Calculated properties

Cu2 Th1 (P6/mmm), cobalt incorporated on the copper sublattice (Co_{Cu}), x_Co = 16.7% | r2SCAN | lattice constant a: 4.263 Å | lattice constant c: 3.623 Å | mean distance from the doped site to its 3 nearest neighbours: 2.477 Å | change in volume per atom: -0.860 %
Pb5SnO6 (Pm), sheet, 2 layers | r2SCAN+rVV10 (remark: doubtful) | ionization energy: 3.79 eV
zinc-blende InP (F-43m) | r2SCANh | computed widest gap near the Fermi level: 1.675 eV | computed gap between filled and empty levels: 1.675 eV; vs experimental value: band gap = 1.35 eV (cubic (-43m))
MnP-type NiSi(001) surface, t_film = 14.0 Å | PBEsol (remark: doubtful: it includes the strain energy of another functional's geometry) | surface energy: 2.10 J/m2
InB5N6 (Cm) | HSE06@PBE | computed band gap: 1.97 eV
tetragonal LaNbO4(001) surface, t_film = 11.7 Å | r2SCAN | electron affinity: 2.91 eV
B1 ZrN, phosphorus incorporated on the nitrogen sublattice (P_{N}), 1 in every 16 substituted | PBEsol (remark: doubtful) | substitution energy: 3.32 eV
ordered Ba0.5Sr0.5TiO3 (Cm) | PBEsol | lattice constant a: 5.581 Å | lattice constant b: 5.573 Å | lattice constant c: 7.874 Å
Hf2CSi (Imm2), (100) surface, 9.3 Å film | PBEsol | work function: 3.89 eV
As1 Li1 Se2(110) surface (C2/m), t_film = 16.2 Å | PBEsol | distance between the film's outermost nuclei: 13.91 Å
beta-CsCl | PBE+D3 | volume: 43.7 Å³/atom; vs experimental value: volume = 43.24 Å³/atom (diffraction)
In2AlPAs2 (Cm), (010) surface, 6.2 Å film | HSE06 | ionization energy: 5.60 eV
Li2 Si3 Zn1 (P3m1) | PBEsol | density of states within about 0.2 eV of the Fermi level: 0.201 states/eV per atom
ordered Hf0.5Zr0.5S1.5Te0.5, neutral antisite sulfur on the tellurium sublattice (S_{Te}) in a sheet, supercell size: 36 atoms | r2SCAN | height between the outermost atoms: 3.355 Å | mean outward shift of the defect site's first shell of neighbours: -0.027 Å | largest shift of a host atom: 0.072 Å
zinc-blende GaSb, neutral antisite gallium on the antimony sublattice (Ga_{Sb}), 32-atom supercell, Ga-rich conditions | SevenNet-0+D3(BJ) (machine-learned potential) | formation energy: 0.49 eV
Al1 Bi1 O3(11-20) surface (R-3), t_film = 5.0 Å | SevenNet-0 (machine-learned potential) | surface energy: 0.61 J/m2
Ga1 In1 O3 (R3c) | PBE (remark: doubtful: it includes the strain energy of another functional's geometry) | formation energy: -1.65 eV/atom
ordered Mg0.5Zn0.5O (R3m), fluorine incorporated on the oxygen sublattice (F_{O}) (next to 3 Mg and 1 Zn), +3% biaxial strain in the (0001) plane (cubic {111}), 12.5% F substitution | BLYP+D3(BJ) | computed widest gap near the Fermi level: 1.397 eV | computed gap between filled and empty levels: 0.000 eV; vs experimental value: Mg0.5Zn0.5O (alloy, P63mc): band gap = 4.5 eV (film)
Si3 Ti2 Zr3 (P6_3/mcm), silver incorporated on the titanium sublattice (Ag_{Ti}), 1 in every 8 substituted | SevenNet-0 (machine-learned potential) | substitution energy: 1.74 eV
Al2 O5 Zr1 (Cmcm) | AM05+U | hole mass (harmonic mean over directions): 1.159 m_e
MoB2 (P63/mmc), C substituting for B (site 2 of 3), 3.12% C | PBE | lattice constant a: 3.010 Å | lattice constant c: 14.03 Å | mean distance from the doped site to its 3 nearest neighbours: 1.692 Å | change in volume per atom: -0.333 %
layered perovskite LiLaTiO4(100) surface, t_film = 3.8 Å | r2SCAN | electron affinity: 2.10 eV
Ge2Si (P3m1), Ga substituting for Si (site 1 of 2), under +4.5% of biaxial strain in the (0001) plane ({111} on the underlying cubic axes), 1 in 8 | PW91 (remark: doubtful: it includes the strain energy of another functional's geometry) | substitution energy: 0.10 eV
SnZnTe2 (R3m), sheet, 3 layers | PBE+D3(BJ) | mean distance to the nearest neighbour: 2.711 Å | height between the outermost atoms: 21.50 Å | mean spacing of the layers: 8.211 Å